First-principles data

rev-vdW-DF2 gives V2MoSe2Te4 (space group P3m1) (on the lattice of Nb2MoSe2Te4) an average DOS within approximately ±0.2 eV of the Fermi level of 0.367 states/eV per atom, a spin polarization ratio near the Fermi energy of 4.95 % and a maximum local spin moment of 0.858 Bohr magnetons. GFN1-xTB (tight binding) gives 2H-NbS2 (space group P63/mmc) (+0.75% biaxial strain in the (0001) plane) (remark: doubtful: it relaxed to a cell whose proportions differ from the given one's by over 8%) an average DOS within approximately ±0.2 eV of the Fermi level of 1.429 states/eV per atom, an energy difference ΔE with respect to the unstrained lattice of 1.106 meV atom⁻¹ and an average in-plane stress (tensile positive) of 1.072 GPa. DFT (PBEsol) predicts that RhSn$_2$ (space group Fm$\bar{3}$m, cubic) has an average DOS within approximately ±0.2 eV of the Fermi level of 0.396 states/eV per atom, a Fermi velocity averaged over the Fermi surface of 8.148 10⁵ m/s, a Voigt–Reuss–Hill shear modulus of 34.03 GPa, a Young's modulus E in the Hill approximation of 92.91 GPa, a C$_{11}$ of 164.7 GPa and a C$_{12}$ of 89.88 GPa. SCAN gives MnSn$_2$ (space group I4/mcm, tetragonal) (under uniaxial strain of +2.4% in the [001] direction, other dimensions fixed) an average DOS within approximately ±0.2 eV of the Fermi level of 0.493 states/eV per atom, a spin polarization ratio near the Fermi energy of -13.55 % and a maximum local spin moment of 2.778 Bohr magnetons. Experimentally, unstrained MnSn2 (I4/mcm) has an ordered moment of 2.33 μB (for Mn, neutron diffraction). r2SCAN meta-GGA predicts that Ru$_3$AgCu$_2$ (space group P3m1, trigonal) has an average DOS within approximately ±0.2 eV of the Fermi level of 1.009 states/eV per atom. vdW-DF3-opt1 predicts that TlGaSTe (space group P3m1, trigonal) (+1% biaxial strain parallel to (0001)) has an average DOS within approximately ±0.2 eV of the Fermi level of 0.135 states/eV per atom, an energy difference ΔE with respect to the unstrained lattice of 0.857 meV atom⁻¹ and an average in-plane stress (tensile positive) of 0.599 GPa. MS-B86bl predicts that InTe$_2$ (space group P$\bar{3}$m1, trigonal) has an average DOS within approximately ±0.2 eV of the Fermi level of 0.529 states/eV per atom and a Fermi velocity averaged over the Fermi surface of 8.162 10⁵ m/s. MS-PBEl predicts that delta-Cr has an average DOS within approximately ±0.2 eV of the Fermi level of 0.546 states/eV per atom. WC predicts that MgCoGa (space group P4/nmm, tetragonal) has an average DOS within approximately ±0.2 eV of the Fermi level of 0.395 states/eV per atom. MS-B86bl gives WAlGe (space group I4mm, tetragonal) an average DOS within approximately ±0.2 eV of the Fermi level of 0.467 states/eV per atom and a Fermi velocity averaged over the Fermi surface of 3.768 10⁵ m/s. r2SCAN meta-GGA predicts that Zr$_3$NbAl$_2$C$_2$ (space group P3m1, trigonal) has an average DOS within approximately ±0.2 eV of the Fermi level of 0.364 states/eV per atom. r2SCAN meta-GGA gives Ag$_4$Au$_4$Al (space group Cm, monoclinic) (under biaxial strain of +2% in the (001) plane, other dimensions fixed) an average DOS within approximately ±0.2 eV of the Fermi level of 0.276 states/eV per atom, an energy difference ΔE with respect to the unstrained lattice of 10.45 meV atom⁻¹ and an average in-plane stress (tensile positive) of 4.604 GPa.